PdNi₂CoIn₂ (Cmmm) | MS0 | density of states within about 0.2 eV of the Fermi level 0.576 states/eV per atom | spin polarisation near the Fermi level -18.49 % | largest spin moment on one atom 2.404 μB
BaRuO4 (I41/a) | DFT (r2SCAN) (remark: not the ground state) | density 5.019 g/cm³ | mean distance to the nearest neighbour 1.938 Å | lattice constant a 5.575 Å | lattice constant c 12.88 Å | mean distance from the Ba site to its 8 nearest neighbours 2.758 Å
Sc₃Ga₃WO₁₂ (R3), on the lattice of Sc3In3WO12 | hybrid DFT (HSE06) | calculated smallest direct gap 4.785 eV
CuGaBr₄ (I4̄) | PET-MAD-S 1.6 (machine-learned potential) | formation energy -0.9 eV/atom
cubic perovskite SrNbO₃ | DFT (PBEsol) | volume 13 Å³/atom [experiment: SrNbO3 (Pnma): volume = 13.07 Å³/atom (diffraction)]
C₁₀H₆N₄O₄ (Fmmm), at 1 GPa | rVV10 | lowest optical phonon at the zone centre (negative if imaginary) 86.50 cm⁻¹
Ti₂Ge (I4/mcm) | HSE12 | volume 16 Å³/atom
Ag₂CdSnS₄ (Ama2) | DFT (r2SCAN) | density 4.852 g/cm³ | mean distance to the nearest neighbour 2.456 Å | lattice constant a 8.317 Å | lattice constant b 8.295 Å | lattice constant c 11.41 Å | mean distance from the Cd site to its 4 nearest neighbours 2.563 Å [experiment: Ag2CdSnS4 (orthorhombic): density = 4.9521 g/cm³ (X-ray density)]